Calculated properties

Crystal & Space group & System & Functional & Remark & Result & experimental value \\
\hline
TiReSi & P-62m & - & isotropic Eliashberg theory in PBEsol & - & superconducting transition temperature from isotropic Eliashberg theory 0.0 K & - \\
K₂Si₄O₉ & P3̄, No. 147 & - & r2SCAN meta-GGA & without LO-TO splitting & ω_max(Γ) 1241 cm-1 & K2Si4O9 (P-1): highest zone-centre phonon 1154 cm⁻¹ (powder, micro-Raman) \\
Hf₂N₂IBr & Pmm2, No. 25 & - & HSE06+D3 & - & mean atomic volume 21.7 Å^3/atom & - \\
Ac2Hg2InGa5 & P-4m2 & - & DFT (PBEsol) & - & mean atomic volume 22.8 Å^3/atom & - \\
Li₂CoAlO₄ & R3̄m, No. 166 & temperature: 300 & Boltzmann equation in PET-MAD, on a structure that the potential relaxed and DFT didn't & - & κ_C/(κ_P + κ_C) at 300 K (phonon BTE, ML potential) 3 %; proportion of heat-carrying phonon scattering due to 4-phonon interactions at 300 K (Peierls-Boltzmann equation, machine-learning force field) 18 %; phonon mean free path at which the normalized cumulative κ_L reaches 0.5 (BTE with an MLFF, T = 300 K) 15.0 nm & - \\
Cs₄HgTe₂ & P3m1, No. 156 & - & r²SCAN with spin-orbit coupling & - & E_g (r2SCAN+SOC) 1.74 eV & - \\
Ca4Cu2P3I & P-3m1 & - & HSE06 hybrid DFT & - & computed band gap 1.00 eV & - \\
As₂TeS₂ & P2₁/c, No. 14 & - & r²SCAN+rVV10 & - & formation energy -0.12 eV atom⁻¹ & - \\
CuZn₂GaS₄ & I4̄, No. 82 & - & r2SCAN meta-GGA & - & ε_∞ (r2SCAN) 6.26 & - \\
NaHg₂ & P6/mmm, No. 191 & - & r2SCAN meta-GGA & - & width of the transparency window above the lowest plasmon 0.32 eV; width of the energy window where the principal components of Re ε differ in sign 0.31 eV; chroma in the L*a*b* color space 11; CIE L* 83; CIE a* 1; yellowness (b*) 11 & - \\
CaZrPt₂As₂ & P6₃/mmc, No. 194 & - & r2SCAN meta-GGA & - & formation energy -1.14 eV atom⁻¹ & - \\
LiPtO2 & Pmmm & - & r2SCAN meta-GGA & - & formation energy -1.15 eV atom⁻¹ & - \\
CaAuCl3 & P2/m & gap: HSE06, wavelength: 589, thickness: 500 & r²SCAN+rVV10 with independent particles and HSE06's gap, where absorption reaches 1 per μm & by direct transitions alone, 0.58 eV above the indirect gap & absorption onset (α = 1 μm⁻¹) 5.32 eV & - \\
Li₃WO₃N & I4̄3m, No. 217 & - & r2SCAN meta-GGA & - & ρ 6.17 g cm⁻³; E_hull (compound itself excluded from the hull) 26 meV/atom; cohesive energy of the solid 5.22 eV atom⁻¹ & - \\
ordered PdCd₀.₅Zn₀.₅ & P4/mmm, No. 123 & - & r2SCAN meta-GGA & - & total magnetic moment per atom 0.00 Bohr magnetons per atom & - \\
Zr₂SiSb₃ & P4̄m2, No. 115 & - & r2SCAN meta-GGA & - & ρ 7.18 g cm⁻³; E_hull (compound itself excluded from the hull) 13 meV/atom; cohesive energy of the solid 4.58 eV atom⁻¹; DOS at E_F 0.27 per eV per atom & - \\
jalpaite (Ag₃CuS₂) & - & - & HSE06 hybrid DFT & - & computed lowest direct bandgap 0.98 eV & optical gap 1.05 eV (at room temperature, by diffuse reflectance, on a powder) \\
LiScS₂ & P3m1, No. 156 & - & r²SCAN, of the electrons alone, at long wavelengths & - & index of refraction (n) 2.327; Δn 0.421 & - \\
RbK₂Cu₃P₂ & R3̄m, No. 166 & - & r2SCAN meta-GGA & - & ρ 3.65 g cm⁻³; E_hull (compound itself excluded from the hull) -15 meV/atom; cohesive energy of the solid 3.03 eV atom⁻¹ & - \\
Ca₂BeI₄Br₂ & Cm, No. 8 & - & r²SCAN+rVV10 & - & total magnetic moment per atom 0.00 Bohr magnetons per atom & - \\
KPd2In & Pnma & no spin & r2SCAN meta-GGA & - & ρ 6.48 g cm⁻³; cohesive energy of the solid 3.13 eV atom⁻¹; DOS at E_F 0.197 per eV per atom & - \\
LiN & P6/m, No. 175 & - & r2SCAN meta-GGA & - & ρ 1.68 g cm⁻³; E_hull (compound itself excluded from the hull) 49 meV/atom; cohesive energy of the solid 3.52 eV atom⁻¹; DOS at E_F 0.28 per eV per atom & - \\
LiAl₅ & Cmmm, No. 65 & - & r2SCAN meta-GGA & - & mean atomic volume 16.0 Å^3/atom & - \\
RaGe₂Br₆ & R32, No. 155 & - & r²SCAN+rVV10 & - & computed E_P at the smallest direct gap 8.90 eV; computed offset of the absorption edge above E_g 0.04 eV & - \\
InAlN2 & Pmc21 & - & a fit to the RPA's screening (on r²SCAN's bands) & - & range-separation parameter of the model dielectric function 1.36 Å⁻¹ & - \\
Cu₂PdWTe₄ & P4̄2m, No. 111 & - & HSE06 hybrid DFT & - & computed lowest direct bandgap 1.31 eV & - \\
Na₂WO₄ & Fd3̄m, No. 227 & temperature: 300 & Boltzmann equation in PET-MAD, on a structure that the potential relaxed and DFT didn't & - & MLIP-BTE ⟨κ_lat⟩ at 300 K 2.53 W m-1 K-1; largest principal value of the lattice thermal conductivity tensor at 300 K (machine learning interatomic potential, phonon BTE) 2.53 W m-1 K-1; lowest directional lattice thermal conductivity at 300 K from the Boltzmann transport equation with a machine-learning interatomic potential 2.53 W m-1 K-1; lattice thermal conductivity anisotropy ratio κ_max/κ_min at 300 K (BTE, machine-learned potential) 1.00; average lattice thermal conductivity without isotope scattering at 300 K from the Boltzmann transport equation with a machine-learned interatomic potential 2.57 W m-1 K-1; average fractional linewidth Γ/ω at T = 300 K from the phonon BTE with an ML potential 3.3 % & - \\
TaReP & Pnma, No. 62 & - & DFT (PBEsol) & - & formation energy -0.56 eV atom⁻¹ & - \\
LiMgPtAl & F4̄3m, No. 216 & - & r2SCAN meta-GGA & - & mean atomic volume 14.9 Å^3/atom & - \\
BaInAsO & Cmc21 & gap: own, wavelength: 589, thickness: 500 & r²SCAN with independent particles and r²SCAN's gap, where absorption reaches 1 per μm & by direct transitions alone, 0.66 eV above the indirect gap & absorption onset (α = 1 μm⁻¹) 1.62 eV & - \\
Hg₂CdCl₄ & C2/m, No. 12 & - & r2SCAN meta-GGA & - & ε_∞ (r2SCAN) 4.23 & - \\
Li₃InP₂ & I4̄2d, No. 122 & - & TASK & - & computed band gap 2.55 eV & Li3InP2 (I41/acd): band gap 1.99 eV (powder, UV-Vis reflectance) \\